First-principles data

We ran r2SCAN on rock-salt LaTe (space group Fm-3m) and found that its volume is 34.2 Å³/atom. In the lab, it shows a volume of 33.22 Å³/atom (diffraction).
When KCoO2 (space group P4/nmm) is calculated with r2SCAN+U (remark: the magnetic order is undecided), the net magnetic moment μ is 0.00 μ_B/atom.
We ran a fit to the RPA's screening (on r2SCAN's bands) on cubic PbSSe3Sr3 (space group Pm-3m, no. 221) and found that its range-separation parameter is 1.18 Å⁻¹.
When a (11-6)-oriented surface of triclinic Ni17O20Rh2 (space group P-1, no. 2) (on: anion) is calculated with r2SCAN+U, the anion-site hydrogen adsorption energy ΔE_ads is -0.76 eV.
We ran r2SCAN+rVV10 on orthorhombic CsCuLa2Se3Te (space group Cmcm, no. 63) and found that its G is 22 GPa and its tensile modulus is 55 GPa.
We ran r2SCAN on AuCu3-type Ga3Sc and found that its net magnetic moment μ is 0.00 μ_B/atom.
When orthorhombic Mo4Nb2PbS12 (space group Pnnm, no. 58) is calculated with r2SCAN+rVV10, the compression modulus is 54 GPa.
We ran the study of a defect (r2SCAN+rVV10, against HSE06's band edges) on a hydrogen interstitial defect in chalcopyrite BeCN2 and found that its formation energy of the defect with the Fermi level at mid-gap, under growth conditions that favour it is 3.48 eV.
We ran r2SCAN on tetragonal OsPd2Ti2 (space group I4/mmm, no. 139) and found that its volume is 14.9 Å³/atom.
When rhombohedral CuF18Nb3 (space group R-3, no. 148) is calculated with HSE06, the calculated Eg is 3.69 eV.
We ran r2SCAN on monoclinic Al2O13TaV3 (space group C2/m, no. 12) and found that its area-weighted mean surface energy from the Wulff construction is 0.32 J/m², its relative area of the most exposed facet family in the Wulff construction is 63 %, its Wulff shape flatness is 2.89, its elongation of the crystal's equilibrium form is 1.3, its sphericity of the Wulff shape is 0.69 and its formation energy ΔEf for a 5 nm crystallite is -2.749 eV/atom.
We ran r2SCAN on GeO2 (space group Cm) and found that its compression modulus is 184 GPa. As measured, GeO2 (amorphous) has a bulk modulus of 23.9 GPa.
When hexagonal KPt6Si4 (space group P6/mmm, no. 191) is calculated with r2SCAN, the ρ is 10.88 g/cm^3, the energy above the lowest-energy combination of other phases is 212 meV per atom, the cohesive energy per atom is 5.40 eV/atom and the Fermi-level density of states is 0.25 per eV per atom.
When rhombohedral KNbO2 (space group R3m, no. 160) is calculated with HSE06, the calculated Eg is 2.00 eV.
We ran r2SCAN on rhombohedral CuIr2Rh2 (space group R-3m, no. 166) and found that its net magnetic moment μ is 0.00 μ_B/atom.
We ran r2SCAN on a (001)-oriented surface of stannite CuGaS4Zn2 and found that its surface energy per unit area is 0.77 J/m².